compound, space group, case, functional, remark, result, observed
CdPb4Te5, "I4/mmm, No. 139", -, vdW-DF3-opt1, doubtful: the gap is so narrow that the bands may be inverted, effective mass of electrons 0.15 m₀, -
hexagonal Mn3Ge, -, "under uniaxial strain of +1.5% in the [0001] direction, other dimensions fixed", r²SCAN, -, average nearest-neighbor distance 2.704 Å; shortest Mn nearest-neighbour distance 2.700 Å; largest Mn–ligand distance in the first coordination shell 2.762 Å, -
Mg2Zr2Mn, I4/mmm, "-3% uniaxial strain along [110], other dimensions held", PBEsol, -, density of electronic states g(E) within roughly 0.2 eV on either side of the Fermi level 0.769 states/eV per atom; strain-induced change in total energy 6.269 meV atom⁻¹; longitudinal stress in uniaxial tension (+) or compression (−) -3.387 GPa, -
Sr2CoH5, "I4mm, No. 107", -, RPA@r²SCAN, -, formation energy from the elements -0.5 eV atom⁻¹, -
CsGeO6Cl, P312, -0.8% uniaxial strain along [11-20], PBEsol, -, strain-induced change in total energy 0.488 meV atom⁻¹; longitudinal stress in uniaxial tension (+) or compression (−) -1.135 GPa, -
Ag2InGaO4, P-3m1, -, HSE06, -, formation energy from the elements -1.2 eV atom⁻¹, -
Ag2HgSiSe2Te2, "Pm, No. 6", uniaxial strain ε = -2.4% along [001], r²SCAN, -, volume 28 Å3/atom, -
AgAlGeO4, "I-4, No. 82", -, r²SCAN, -, cell length a 5.087 Å; length of lattice vector c 23.24 Å; calculated density 4.497 g/cm³; average nearest-neighbor distance 1.816 Å, -
Zn2Si2As3Sb, "C2, No. 5", -, SevenNet-0 (machine-learned potential), -, volume 24 Å3/atom, -
LaNiAs, "P6_3/mmc, No. 194", -, r²SCAN, -, formation energy from the elements -1.2 eV atom⁻¹, -
C6H10O3, P32, at 8 GPa, r²SCAN+D3(BJ), -, volume 6 Å3/atom, "C6H10O3 (P32) at ambient pressure: volume 8.81 Å³/atom (180 K, diffraction)"
Hf2SnSSe5, "P3m1, No. 156", -, HSE06+D3, -, volume 25 Å3/atom, -
NbS2 (niobium disulfide), "P6_3mc, No. 186", -, rev-vdW-DF2, -, density of electronic states g(E) within roughly 0.2 eV on either side of the Fermi level 0.590 states/eV per atom, -
SrCaTe4, "P4/nbm, No. 125", -, HSE06, -, formation energy from the elements -1.2 eV atom⁻¹, -
TaCo3B2, P6/mmm, -, RPA@PBEsol, doubtful: it includes the strain energy of another functional's geometry, formation energy from the elements -0.3 eV atom⁻¹, -
BaCuGa2, "Cmcm, No. 63", -, SOGGA, -, formation energy from the elements -0.4 eV atom⁻¹, -
MgIrZn2O6, "R3, No. 146", -, r²SCAN, -, density of electronic states g(E) within roughly 0.2 eV on either side of the Fermi level 0.629 states/eV per atom, -
NbAl6, "C2/m, No. 12", uniaxial strain ε = -1.6% along [001], r²SCAN, -, cell length a 9.586 Å; lattice constant b 2.850 Å; length of lattice vector c 8.421 Å; calculated density 3.729 g/cm³; average nearest-neighbor distance 2.762 Å; shortest Nb nearest-neighbour distance 2.780 Å, -
Li4Sc2Al2Se3S5, "P1, No. 1", -, r²SCAN, -, harmonic average of the effective mass of holes over crystal directions 1.725 m₀, -
GdNbO4 (gadolinium niobate), "C2/c, No. 15", (001) in-plane biaxial strain of +3%, DD-PBE0, -, magnetic moment per atom 1.2 μB per atom, -
Ti2O (dititanium oxide), "P4_2/mnm, No. 136", at the lattice parameters of Zr2O, WC, -, density of electronic states g(E) within roughly 0.2 eV on either side of the Fermi level 0.961 states/eV per atom, -
Au2InBi3, "P4/mmm, No. 123", -, r²SCAN+D4, -, calculated energy band gap 0.0 eV, -
Na2HgSnSSe3, "Cm, No. 8", -, r²SCAN, -, volume 27 Å3/atom, -
MnTe (manganese telluride), "I-4m2, No. 119", -, HSE06, -, highest spin moment of any atom 4.587 Bohr magnetons, "MnTe (P63/mmc): ordered moment 4.62 μB (for Mn, at 2 K, by neutron diffraction, on a single crystal)"
Cs4CdSc2Cl12, "R-3m, No. 166", applied [11-20]–[1-100] shear of +1.12%, PET-MAD-S 1.6 (machine-learned potential), -, strain-induced change in total energy 0.163 meV atom⁻¹; shear stress 0.153 GPa, -
PdNiAu6, "I4/mmm, No. 139", (001) in-plane biaxial strain of -1%, PBEsol, -, volume 16 Å3/atom, -
Hf2RuAl3, "P6_3/mmc, No. 194", -, HSE06, -, density of electronic states g(E) within roughly 0.4 eV on either side of the Fermi level 0.540 states/eV per atom; isotropic shear modulus μ (Hill approximation) 91.48 GPa; E_VRH 229.4 GPa; C11 248.6 GPa; C12 112.5 GPa; C13 93.30 GPa, -
MgZnSiAl2, "I4mm, No. 107", uniaxial strain ε = +3% along [110], r²SCAN+D4, -, volume 18 Å3/atom, -
Al2SSe2, I41md, -, BLYP, -, effective mass of electrons 0.31 m₀, -
ScGe2 (scandium digermanide), "Cmcm, No. 63", applied [100]–[001] shear of +3.38%, HISS, -, density of electronic states g(E) within roughly 0.2 eV on either side of the Fermi level 0.307 states/eV per atom; strain-induced change in total energy 5.712 meV atom⁻¹; shear stress 3.033 GPa, -
Cr3GaC2, P63/mmc, "+1% uniaxial strain along [11-20], other dimensions held", HSE06, -, density of electronic states g(E) within roughly 0.4 eV on either side of the Fermi level 0.275 states/eV per atom; spin polarization around the Fermi energy 22.96 %; highest spin moment of any atom 2.194 Bohr magnetons, -
InAlPBi, P3m1, -, SevenNet-l3i5 (machine-learned potential), -, isotropic shear modulus μ (Hill approximation) 18.57 GPa; E_VRH 48.77 GPa; C11 60.65 GPa; C12 27.59 GPa; C13 31.15 GPa; C33 104.2 GPa, -